DFT results

| formula | space group | system | expt. | functional | result |
|---|---|---|---|---|---|
| CaLu4Au5 | Cmcm, No. 63 | - | - | r2SCAN | formation energy per atom -0.91 eV/atom |
| Mg3BeSe4 | I-42m, No. 121 | compare: mixture | - | PBEsol | volume V from the PBE functional revised for solids (PBEsol) 23.53 Å³ per atom; E_f (PBEsol) -1.081 eV/atom |
| AlVO4 | P6422, No. 181 | - | - | PBE | ρ_calc 2.25 g/cm³; decomposition energy ΔEd (compound minus competing phases) 8 meV atom⁻¹; cohesion energy 6.19 eV/atom |
| Ca2Pt2Sn | C2/c, No. 15 | - | - | r2SCAN | magnetic moment 0.00 μB per atom |
| YNiSnH | Pnma | - | - | PBE | volume 15.7 Å³ per atom |
| Lu2Hf2O7 | C2/m, No. 12 | - | - | HSE06 | formation energy per atom -3.61 eV/atom |
| MoPt2-type WPt2 | - | - | - | r2SCAN | shear elastic modulus 148 GPa; Young modulus 384 GPa |
| LiAl3P2S2 | F-43m, No. 216 | - | - | r2SCAN | ρ_calc 2.23 g/cm³; decomposition energy ΔEd (compound minus competing phases) 178 meV atom⁻¹; cohesion energy 4.06 eV/atom |
| hexagonal RbMnCl3 | P63/mmc, No. 194 | - | formation enthalpy = -224.7 kcal/mol, or -1.949 eV/atom (hexagonal, hexagonal BaTiO3 type, 298 K, solution calorimetry) | r2SCAN+U+rVV10 | formation energy per atom -1.93 eV/atom |
| NaMnPt2O6 | Cmmm, No. 65 | - | - | r2SCAN | formation energy per atom -1.12 eV/atom |
| EuScO3 | R3c | - | - | r2SCAN | max. atomic moment 5.96 μB; volume magnetization μ0M 1.07 T; energy advantage of parallel spin alignment over the best alternative arrangement 5 meV per magnetic atom |
| MnOF | Pmn21, No. 31 | - | - | r2SCAN+U | max. atomic moment 3.45 μB; volume magnetization μ0M 1.41 T; absolute DOS spin polarization at EF 100 %; energy advantage of parallel spin alignment over the best alternative arrangement 26 meV per magnetic atom |
| LiF | P-6m2 | - | LiF (Fm-3m): density = 2.63 g/cm³ (given as specific gravity), cohesive energy = 4.46 eV per atom (with the zero-point energy taken out) | r2SCAN | ρ_calc 2.60 g/cm³; cohesion energy 4.26 eV/atom |
| GdLuCu2Ge2 | Pmn21, No. 31 | - | - | r2SCAN | volume 18.6 Å³ per atom |
| TlCuP2S6 | R3, No. 146 | - | - | r2SCAN+rVV10 | volume 21.4 Å³ per atom |
| SrGeOsO5 | C2/c, No. 15 | - | - | r2SCAN | ρ_calc 6.87 g/cm³; decomposition energy ΔEd (compound minus competing phases) 34 meV atom⁻¹; cohesion energy 5.44 eV/atom |